DFT results

[r2SCAN] molybdenum diarsenide in C2/m, started as C2: density = 8.013 g/cm³, mean distance to the nearest neighbour = 2.545 Å, lattice constant a = 9.072 Å, lattice constant b = 3.327 Å, lattice constant c = 7.745 Å, β of the conventional cell = 119.4 °; vs experiment: a = 9.07, b = 3.3, c = 7.73 Å (powder, X-ray diffraction, on the paper's own axes)
[PBEsol] Zn₄ScSr in Pmmm: density = 5.598 g/cm³, mean distance to the nearest neighbour = 2.669 Å, lattice constant a = 3.320 Å, lattice constant b = 4.424 Å, lattice constant c = 7.958 Å, mean distance from the Sr site to its 14 nearest neighbours = 3.207 Å
[r2SCAN+D3(BJ)] TaWS3Se in P3m1: density = 7.732 g/cm³, mean distance to the nearest neighbour = 2.455 Å, lattice constant a = 3.273 Å, lattice constant c = 12.49 Å, mean distance from the W site to its 6 nearest neighbours = 2.429 Å
[r2SCAN] Ga₂Ni₂ScCa in P-3m1: density = 5.303 g/cm³, mean distance to the nearest neighbour = 2.610 Å, lattice constant a = 4.203 Å, lattice constant c = 6.996 Å, mean distance from the Ni site to its 7 nearest neighbours = 2.611 Å
[r2SCAN] full-Heusler Fe₂TiGe: density = 8.177 g/cm³, mean distance to the nearest neighbour = 2.483 Å, lattice constant a = 5.735 Å, mean distance from the Ge site to its 8 nearest neighbours = 2.483 Å
[r2SCAN] ordered Nb₄CuAl₀.₅In₀.₅ in P422: density = 8.111 g/cm³, mean distance to the nearest neighbour = 2.626 Å, lattice constant a = 6.346 Å, lattice constant c = 5.145 Å, mean distance from In to its 10 nearest neighbours = 2.764 Å, mean distance from Al to its 10 nearest neighbours = 2.637 Å
[r2SCAN] Ag2AuIn in P4/mmm: density = 11.92 g/cm³, mean distance to the nearest neighbour = 2.909 Å, lattice constant a = 4.115 Å, lattice constant c = 4.340 Å, mean distance from the Ag site to its 12 nearest neighbours = 2.963 Å
[r2SCAN] IrNi2Ag in R-3m: density = 13.15 g/cm³, mean distance to the nearest neighbour = 2.573 Å, lattice constant a = 2.679 Å, mean distance from the Ir site to its 12 nearest neighbours = 2.608 Å
[r2SCAN] ordered SnS₀.₃₇₅Se₀.₁₂₅Te₀.₅ in R-3m: density = 5.953 g/cm³, mean distance to the nearest neighbour = 3.002 Å, lattice constant a = 8.659 Å, lattice constant c = 21.07 Å, mean distance from the Sn site to its 6 nearest neighbours = 3.058 Å
[r2SCAN] Rh₂W₃Ta in Cmmm: density = 16.82 g/cm³, mean distance to the nearest neighbour = 2.671 Å, lattice constant a = 3.587 Å, lattice constant b = 4.177 Å, lattice constant c = 12.36 Å, mean distance from the Rh site to its 14 nearest neighbours = 2.888 Å
[r2SCAN] MgTl₂GeS₄ in I-42m: density = 5.341 g/cm³, mean distance to the nearest neighbour = 2.506 Å, lattice constant a = 7.861 Å, lattice constant c = 6.378 Å, mean distance from the Mg site to its 4 nearest neighbours = 2.486 Å
[r2SCAN] TiTe2 in Fd-3m: density = 5.887 g/cm³, mean distance to the nearest neighbour = 2.781 Å, lattice constant a = 11.10 Å, mean distance from the Te site to its 3 nearest neighbours = 2.781 Å; vs experiment: TiTe2 (P-3m1): density 6.24 g/cm³
[r2SCAN] Mn₄CP in I422: density = 6.582 g/cm³, mean distance to the nearest neighbour = 2.298 Å, lattice constant a = 5.421 Å, lattice constant c = 4.511 Å, mean distance from the P site to its 10 nearest neighbours = 2.307 Å
[r2SCAN] MoPt3 in P63/mmc: density = 18.55 g/cm³, mean distance to the nearest neighbour = 2.708 Å, lattice constant a = 5.527 Å, lattice constant c = 4.610 Å, mean distance from the Pt site to its 12 nearest neighbours = 2.788 Å
[PBEsol] K2NiF4-type Ba2RuO4 in I4/mmm: density = 7.095 g/cm³, mean distance to the nearest neighbour = 2.189 Å, lattice constant a = 3.932 Å, lattice constant c = 13.31 Å, mean distance from the Ru site to its 6 nearest neighbours = 1.997 Å; vs experiment: a = 3.99, c = 13.43 Å (K2NiF4 type, powder, synthesised at 65 kbar and 1200 C, x-ray diffraction)
[r2SCAN] PbIn₂CdO₆ in R3: density = 8.046 g/cm³, mean distance to the nearest neighbour = 2.147 Å, lattice constant a = 5.598 Å, lattice constant c = 14.72 Å, mean distance from the In site to its 6 nearest neighbours = 2.191 Å
[r2SCAN] BiAgLi₂Br₆ in R3: density = 4.880 g/cm³, mean distance to the nearest neighbour = 2.733 Å, lattice constant a = 7.035 Å, lattice constant c = 19.30 Å, mean distance from the Br site to its 4 nearest neighbours = 2.834 Å
[r2SCAN] InZnAuTi in F-43m: density = 10.13 g/cm³, mean distance to the nearest neighbour = 2.829 Å, lattice constant a = 6.533 Å, mean distance from the Ti site to its 8 nearest neighbours = 2.829 Å
[r2SCAN] Al₂InP₂Sb in Cm: density = 3.916 g/cm³, mean distance to the nearest neighbour = 2.465 Å, lattice constant a = 18.04 Å, lattice constant b = 4.122 Å, lattice constant c = 8.282 Å, β of the conventional cell = 103.9 °
[r2SCAN+D3(BJ)] Sn4HfS4Se6 in P3m1: density = 5.602 g/cm³, mean distance to the nearest neighbour = 2.634 Å, lattice constant a = 3.748 Å, lattice constant c = 30.59 Å, mean distance from the Hf site to its 6 nearest neighbours = 2.617 Å
[r2SCAN] WHf₂Si₆ in C222: density = 8.735 g/cm³, mean distance to the nearest neighbour = 2.576 Å, lattice constant a = 4.803 Å, lattice constant b = 8.444 Å, lattice constant c = 6.650 Å, mean distance from the W site to its 10 nearest neighbours = 2.715 Å
[r2SCAN] HgAg2SiS4 in I-42m: density = 5.306 g/cm³, mean distance to the nearest neighbour = 2.296 Å, lattice constant a = 5.572 Å, lattice constant c = 11.54 Å, mean distance from the Hg site to its 4 nearest neighbours = 2.597 Å
[r2SCAN] Al₇Y₂Mg in P-4m2: density = 3.187 g/cm³, mean distance to the nearest neighbour = 2.695 Å, lattice constant a = 4.195 Å, lattice constant c = 11.57 Å, mean distance from the Y site to its 16 nearest neighbours = 3.396 Å
[r2SCAN] Ir₂MoTiY in I-4m2: density = 10.66 g/cm³, mean distance to the nearest neighbour = 2.673 Å, lattice constant a = 4.305 Å, lattice constant c = 10.38 Å, mean distance from the Mo site to its 4 nearest neighbours = 2.514 Å
[r2SCAN] Hg3Se2Te in Imm2: density = 7.808 g/cm³, mean distance to the nearest neighbour = 2.705 Å, lattice constant a = 4.472 Å, lattice constant b = 13.41 Å, lattice constant c = 6.295 Å, mean distance from the Hg site to its 4 nearest neighbours = 2.735 Å
[r2SCAN] Mo₂Ti₂C₃N in Cmmm: density = 6.884 g/cm³, mean distance to the nearest neighbour = 2.091 Å, lattice constant a = 6.130 Å, lattice constant b = 8.549 Å, lattice constant c = 3.109 Å, mean distance from the Mo site to its 6 nearest neighbours = 2.172 Å
[r2SCAN] AuPdO₂ in R-3m: density = 9.700 g/cm³, mean distance to the nearest neighbour = 2.020 Å, lattice constant a = 3.336 Å, lattice constant c = 17.88 Å, mean distance from the Au site to its 6 nearest neighbours = 2.175 Å
[r2SCAN] ScBa₂AsS₂O₄ in I4/mmm: density = 5.242 g/cm³, mean distance to the nearest neighbour = 2.230 Å, lattice constant a = 5.861 Å, lattice constant c = 9.638 Å, mean distance from O to its 2 nearest neighbours = 2.072 Å, mean distance from S to its 2 nearest neighbours = 2.409 Å
[r2SCAN] CSi₂Ge₂ in Cm: density = 4.231 g/cm³, mean distance to the nearest neighbour = 2.057 Å, lattice constant a = 12.07 Å, lattice constant b = 3.603 Å, lattice constant c = 8.845 Å, β of the conventional cell = 119.4 °
[r2SCAN] lithium indium telluride in P3m1: density = 5.223 g/cm³, mean distance to the nearest neighbour = 2.822 Å, lattice constant a = 4.293 Å, lattice constant c = 7.509 Å, mean distance from the In site to its 6 nearest neighbours = 3.004 Å; vs experiment: LiInTe2 (tetragonal, I-42d): density 4.87 g/cm³
[r2SCAN] aluminum telluride in Imm2: density = 4.432 g/cm³, mean distance to the nearest neighbour = 2.597 Å, lattice constant a = 4.195 Å, lattice constant b = 12.68 Å, lattice constant c = 6.150 Å, mean distance from the Te site to its first shell of neighbours = 2.642 Å; vs experiment: Al2Te3 (hexagonal, P63mc): density 4.5 g/cm³
[r2SCAN] Ga₃Ca₂Sr in P4/mmm: density = 4.035 g/cm³, mean distance to the nearest neighbour = 3.192 Å, lattice constant a = 3.711 Å, lattice constant c = 11.26 Å, mean distance from the Ga site to its first shell of neighbours = 3.405 Å